{"compound": "LuCo6Ge6", "space_group": "No. 191", "method": "GGA-PBEsol", "formation energy [eV/atom]": -0.34}
{"compound": "MnFe2Si", "space_group": "R-3m", "system": "-1% biaxial strain in the (11-20) plane", "method": "CHGNet 0.3.0 (machine-learned potential)", "volume [Å³/atom]": 10.8, "experimental value": "unstrained MnFe2Si (Fm-3m): volume = 10.92 Å³/atom (diffraction)"}
{"compound": "MnTe", "space_group": "No. 194", "method": "GGA-PBEsol", "remark": "doubtful", "density of states within about 0.2 eV of the Fermi level [states/eV per atom]": 0.453, "Poisson's ratio (Hill average)": 0.208}
{"compound": "ordered Sn0.875Si0.125", "space_group": "No. 156", "method": "PBE0", "remark": "doubtful", "calculated band gap [eV]": 0.17}
{"compound": "MnIrGa2", "space_group": "P4/mmm", "method": "GGA-PBE", "density of states within about 0.2 eV of the Fermi level [states/eV per atom]": 0.374, "mean Fermi velocity [10⁵ m/s]": 5.652, "spin polarisation near the Fermi level [%]": -11.23, "largest spin moment on one atom [μB]": 2.399}
{"compound": "BaMgC2O6", "space_group": "No. 166", "method": "GGA-PBE", "lattice constant a [Å]": 5.079, "lattice constant c [Å]": 16.87, "density [g/cm³]": 3.723, "mean distance to the nearest neighbour [Å]": 1.542, "shortest distance from Ba to its first shell of neighbours [Å]": 2.970, "longest distance from Ba to its first shell of neighbours [Å]": 3.326, "experimental value": "a = 5.022, c = 16.77 Å (diffraction); BaMgC2O6 (norsethite, R32): density = 3.84 g/cm³ (calculated from lattice constants, X-ray density)"}
{"compound": "CuFeSeTe", "space_group": "No. 160", "method": "WC", "density of states within about 0.2 eV of the Fermi level [states/eV per atom]": 0.692, "mean Fermi velocity [10⁵ m/s]": 3.676, "spin polarisation near the Fermi level [%]": -24.43, "largest spin moment on one atom [μB]": 2.604}
{"compound": "Fe5Co3Ni2", "space_group": "No. 123", "method": "PET-OMat-S (machine-learned potential)", "formation energy [eV/atom]": -0.01}
{"compound": "cubic HfO2", "space_group": "No. 225", "system": "at 16 GPa", "method": "HSE06", "calculated band gap [eV]": 5.76, "experimental value": "HfO2 (phase not stated) at ambient pressure: band gap = 5.5 eV"}
{"compound": "ordered Ta0.5Nb0.5C", "space_group": "No. 166", "system": "+2.25% uniaxial deformation along [0001]", "method": "r²SCAN", "volume [Å³/atom]": 11.3}
{"compound": "HfZr4N5", "space_group": "I4/m", "method": "revPBE", "lowest optical phonon at the zone centre (negative if imaginary) [cm⁻¹]": 124.7}
{"compound": "CHfSiO6", "space_group": "No. 1", "system": "+3% (100) biaxial strain, out-of-plane dimension fixed", "method": "SCAN", "hole mass (harmonic mean over directions) [m_e]": 2.463}
{"compound": "BaBeTe2", "space_group": "No. 166", "method": "GGA-PBEsol", "formation energy [eV/atom]": -0.59}
{"compound": "MgZnSe2", "space_group": "P3m1", "method": "LDA", "remark": "doubtful: it includes the strain energy of another functional's geometry", "formation energy [eV/atom]": -0.93}
{"compound": "AlB2-type TiB2", "space_group": "P6/mmm", "system": "at 4 GPa", "method": "GGA-PBEsol", "remark": "without LO-TO splitting", "highest zone-center phonon [cm-1]": 919}
{"compound": "CaSc2ZrO6", "space_group": "No. 155", "method": "MACE-MPA-0 (machine-learned potential)", "formation energy [eV/atom]": -3.37}